[PBEsol] YAl7N8 (Cmmm): volume = 9 Å³ per atom
[PBE] rock-salt vanadium(IV) carbide (Fm-3m): volume = 9 Å³ per atom [measured: volume 9.14 Å³/atom (diffraction)]
[PBEsol] TiTaGe4 (F222): volume = 16 Å³ per atom
[MACE-MPA-0 (machine-learned potential)] Na2TaNbSe6 (Fm-3m), at 4 GPa: volume = 25 Å³ per atom
[PBEsol] FeCoNi2 (R-3m), (0001) biaxial strain, ε = -1.5%: volume = 10 Å³ per atom
[PBE] Ta3WC4 (P2/m): volume = 11 Å³ per atom
[rev-vdW-DF2] Au2CuInSn4 (P2/m): volume = 25 Å³ per atom
[PBE+D3] InGa3As2Sb2 (Cmm2), (001) biaxial strain, ε = +1%: volume = 28 Å³ per atom
[PBEsol] Zr3P2S3 (P-62m): volume = 19 Å³ per atom
[PBE] orthorhombic PtSi (Pnma): volume = 15 Å³ per atom [measured: volume 14.79 Å³/atom (diffraction)]
[SevenNet-0 (machine-learned potential)] gold diantimonide (Fm-3m): volume = 27 Å³ per atom [measured: volume 24.57 Å³/atom (diffraction)]
[Stillinger-Weber (force field)] 15R-zinc monosulfide (R3m): volume = 20 Å³ per atom [measured: volume 19.85 Å³/atom (15-layer polytype, diffraction)]
[LDA] titanium(IV) oxide-II: volume = 10 Å³ per atom [measured: TiO2 (P42/mnm): volume 10.41 Å³/atom (diffraction)]
[PBE] Mg3SSe2 (P3m1): volume = 26 Å³ per atom
[SevenNet-l3i5 (machine-learned potential)] TaNb2N3 (Amm2): volume = 11 Å³ per atom
[PBE] C15 Au2Bi, at 1 GPa: volume = 22 Å³ per atom [measured: Au2Bi (Fd-3m) at ambient pressure: volume 20.87 Å³/atom (diffraction)]